| Formula | Space group | System | experiment | Method | Remark | Result |
|---|---|---|---|---|---|---|
| WP | - | (100) surface slab, about 9 Å thick | - | PBE | - | density of electronic states g(E) within roughly 0.2 eV on either side of the Fermi level 0.563 states/eV per atom |
| Ta2CAl | R-3m | (11-20) surface, 9.2 Å film | - | MS2 | - | density of electronic states g(E) within roughly 0.2 eV on either side of the Fermi level 0.527 states/eV per atom |
| Li2AgSn2 | - | (001) film, about 10 Å thick (on the ordered crystal's own axes) | - | PBEsol | doubtful | density of electronic states g(E) within roughly 0.2 eV on either side of the Fermi level 0.524 states/eV per atom |
| Nb4CN | P21/m | (010) face, 6.2 Å film | - | r2SCAN+rVV10 | - | density of electronic states g(E) within roughly 0.2 eV on either side of the Fermi level 0.778 states/eV per atom |
| Ag | R-3m | (10-11) face, 4.9 Å film | - | SCC-DFTB (tight binding) | - | density of electronic states g(E) within roughly 0.2 eV on either side of the Fermi level 0.362 states/eV per atom |
| TiNiCu | I4mm | (110) face, 8.9 Å film | - | PBE | - | density of electronic states g(E) within roughly 0.2 eV on either side of the Fermi level 0.631 states/eV per atom |
| W2Mo5 | - | (0001) surface slab, about 13 Å thick ({111} on the underlying cubic axes), with Ta for the outermost Mo | - | PBEsol | - | density of electronic states g(E) within roughly 0.2 eV on either side of the Fermi level 0.786 states/eV per atom |
| Fe3Co2 | - | (0001) surface slab, about 8 Å thick ({111} on the underlying cubic axes), with Pd for the outermost Co | - | PW91 | - | density of electronic states g(E) within roughly 0.2 eV on either side of the Fermi level 0.994 states/eV per atom; spin polarization near the Fermi level -72.23 %; highest spin moment of any atom 2.859 μ_B |
| Mn3Sn | P63/mmc | (0001) face, 6.4 Å film | - | PBEsol | - | density of electronic states g(E) within roughly 0.2 eV on either side of the Fermi level 1.319 states/eV per atom; spin polarization near the Fermi level -2.15 %; highest spin moment of any atom 2.267 μ_B |
| epsilon-Ag3Sn | Pmmn | - | - | PBE | - | density of electronic states g(E) within roughly 0.2 eV on either side of the Fermi level 0.290 states/eV per atom |
| TaNb | P21/m | - | - | vdW-DF-C09 | - | density of electronic states g(E) within roughly 0.2 eV on either side of the Fermi level 1.327 states/eV per atom |
| BaMnGe | P4/nmm | - | ordered moment 3.7 μB (powder, for Mn, neutron diffraction) | PBE | doubtful: this method may have relaxed the cell to another structure than the given one | density of electronic states g(E) within roughly 0.2 eV on either side of the Fermi level 0.733 states/eV per atom; spin polarization near the Fermi level -39.94 %; highest spin moment of any atom 2.568 μ_B |